Q: What does PBEsol give for Ni3Ag (space group Pm-3m)?
A: The elastic Debye temperature is 413.3 K.

Task: estimate the SOGGA result for Eu2Au4ZnGaIn2 (space group C222).
Answer: net magnetic moment 1.4 μB/atom

Task: estimate the PBEsol result for PtBaTe₆ (space group #2).
Answer: formation energy -0.4 eV/atom

Q: What does SevenNet-0 (machine-learned potential) give for Mn3HgS2Se2 (space group R3m) (remark: not the ground state)?
A: The lowest optical phonon at the zone centre (negative if imaginary) is 25.53 cm⁻¹.

Task: estimate the HSE06 result for hexagonal MoP (remark: without LO-TO splitting).
Answer: highest zone-center phonon frequency 423 cm-1
In experiments on it, the highest zone-centre phonon is 409 cm⁻¹ (single crystal, Raman at room temperature).

Q: What does HSE06+BSE give for MgCaC₄ (space group #65)?
A: The binding energy of the lowest direct exciton is 0.570 eV and the refractive index at 589 nm with excitons is 2.047.

Q: What does LDA give for Sb2S2Te (space group C2/m)?
A: The calculated band gap is 0.7 eV.

Task: estimate the SOGGA11-X result for MgZnSe2 (space group R3m) (+3% biaxial strain in the (0001) plane, other dimensions held).
Answer: calculated band gap 4.1 eV